Calculated properties

When SbIn₃Te₆ (space group No. 11) is calculated with r²SCAN, the formation energy from the elements is -0.3 eV/atom.

We ran r²SCAN on Pd₃Pt₃Si₈ (space group No. 10) and found that its average distance from the Si site to its first coordination shell is 2.549 Å.

We ran PBEsol on KMg₄PAs₂ (space group No. 123) (remark: doubtful) and found that its effective mass of electrons is 0.39 mₑ.

When YGaI2Cl2 (space group P-1) (+2% biaxial strain in the (001) plane) is calculated with rVV10 (remark: doubtful), the effective mass of electrons is 1.38 mₑ.

When Sn9Ge3Si8 (space group C2) is calculated with PBEsol, the cell volume per atom is 27 A^3/atom.

When CdI2-type SiS₂ is calculated with LDA, the formation energy from the elements is -0.7 eV/atom. When SiS2 (Ibam) is measured, the formation enthalpy is -250 kJ/mol (298 K, thermochemical tables).

When gray As (space group No. 166) (+1.2% isotropic strain within the (0001) plane) is calculated with r²SCAN+rVV10, the strain energy Es is 2.765 meV per atom and the direction-averaged in-plane stress σip (positive for tension) is 1.666 GPa.

We ran G0W0+BSE on cubic TlBr (space group No. 221) and found that its n(589 nm) with excitonic effects is 2.529. Experiment gives it a refractive index of 2.418 (at 589 nm).

We ran r²SCAN on KVN₂ (space group No. 227) and found that its effective mass of electrons is 0.25 mₑ.

When Y₄HfAu₅ (space group No. 123) is calculated with HSE06 (remark: doubtful: it includes the strain energy of another functional's geometry), the formation energy from the elements is -0.8 eV/atom.

We ran BEEF-vdW on Ti₂Cu₃Al (space group No. 65) and found that its magnetic moment is 0.2 μ_B/atom.

When WAs (space group No. 63) is calculated with r²SCAN, the B0 is 210 GPa.

We ran HSE06 on Mn₄P₃ (space group No. 12) (in the Mn₄As₃ lattice) and found that its calculated energy gap is 0.0 eV.

When Ta2GaSe2 (space group R-3m) (-1.5% biaxial strain in the (0001) plane) is calculated with LDA, the near-Fermi-level density of states (DOS, window half-width ≈ 0.2 eV) is 0.446 states/eV per atom.

We ran PBEsol on Hg₂PoTe (space group No. 123) (under uniaxial strain of +3% in the [110] direction) and found that its lowest Γ-point phonon frequency excluding acoustic modes (imaginary reported as negative) is 13.05 cm^-1.

When NbCu₂Al (space group No. 123) is calculated with rSCAN (remark: doubtful), the near-Fermi-level density of states (DOS, window half-width ≈ 0.2 eV) is 0.514 states/eV per atom and the mean Fermi velocity ⟨vF⟩ is 5.701 10⁵ m/s.